AM05 run on rocksalt calcium selenide [Fm-3m], -3% biaxial strain in the (001) plane finished: hole mass (harmonic mean over directions) = 0.368 m_e
DFT (PBE) run on GaBP2 [R3m] (remark: doubtful: it includes the strain energy of another functional's geometry) finished: formation energy = -0.14 eV per atom
DFT (r2SCAN) run on palladium (Pd) finished: electron-phonon coupling constant λ = 0.391, electrons' mean free path at 300 K = 7.831 nm
DFT-LDA run on copper dialuminide (CuAl2) [P-3m1] finished: volume = 13.9 Å³ per atom; vs experiment: CuAl2 (I4/mcm): volume = 14.96 Å³/atom (diffraction)
DFT (r2SCAN) run on GaBNP [P3m1], +1.5% biaxial strain in the (0001) plane finished: electron effective mass = 0.23 electron masses
DFT (PBEsol) run on Heusler LuPd2Sn finished: lattice constant a = 6.622 Å, density = 11.59 g/cm³, mean distance to the nearest neighbour = 2.867 Å; vs experiment: a = 6.644 Å (powder X-ray diffraction)
SevenNet-0 (machine-learned potential) run on Ta2VCN2 [P3m1] finished: formation energy = -0.70 eV per atom
SCAN run on MgZnO2 [P-4m2], +2% biaxial strain in the (100) plane finished: theoretical band gap = 2.30 eV; vs experiment: Mg0.5Zn0.5O (alloy): band gap = 4.5 eV (film, metastable solid solution)
DFT-LDA run on A15 Zr3Au finished: formation energy = -0.42 eV per atom
PBE+D3(BJ) run on AuIn2 [Fm-3m], -0.5% uniaxial strain along [001] finished: theoretical band gap = 0.00 eV; vs experiment: unstrained AuIn2 (Fm-3m): band gap = 0 eV (a metal, no gap)
DFT-LDA run on antifluorite sodium selenide, -3% uniaxial strain along [001] finished: energy relative to the unstrained cell = 3.253 meV/atom, uniaxial stress, positive in tension = -1.236 GPa
GFN1-xTB (tight binding) run on zincblende boron phosphide, -2.4% biaxial strain in the (001) plane finished: volume = 11.6 Å³ per atom; vs experiment: unstrained BP (F-43m): volume = 11.68 Å³/atom (diffraction)